Simulation summary

1. CoFeB₂ (P2₁/c): PET-OMat-S (machine-learned potential) volume 7.8 A^3/atom
2. Ag₃BaSb₂ (C2/m): DFT-PBEsol volume 24.9 A^3/atom
3. Na2Pb2S3 (C2/m): GAM volume 30.6 A^3/atom
4. A15 Ta₃Si: DFT-r2SCAN volume 16.6 A^3/atom
5. Mg₃Ag₂Y₂ (C2/m): DFT-PBEsol volume 22.7 A^3/atom
6. CoHoGe₂ (Cmcm): PET-OMat-S (machine-learned potential) volume 17.7 A^3/atom
7. SnC6Si (I-4): DFT-PBEsol volume 8.8 A^3/atom
8. Fe2Si (P-3m1): CHGNet 0.3.0 (machine-learned potential) volume 10.8 A^3/atom
9. Ni₂SrGe (R3̄m): DFT-r2SCAN volume 19.0 A^3/atom
10. Ni₃CoCa₄O₄ (Fmmm): DFT-PBEsol volume 14.1 A^3/atom
11. In₂Mg₃Ca₃ (P6̄2m): DFT-PBEsol volume 28.6 A^3/atom
12. GeBiSbSe₄ (Pm): rev-vdW-DF2 volume 26.7 A^3/atom
13. Al₂CaSe₂Te₂ (Cccm): DFT-PBEsol volume 27.8 A^3/atom
14. Hf₂GeN (P6₃/mmc): DFT-PBEsol volume 14.9 A^3/atom
15. LiRbGeF₆ (P312): r2SCAN+D3(BJ) volume 15.2 A^3/atom
16. wurtzite HgSe (P63mc): Stillinger-Weber (force field) volume 28.1 A^3/atom [experiment: HgSe (F-43m): volume 27.98 Å³/atom (diffraction)]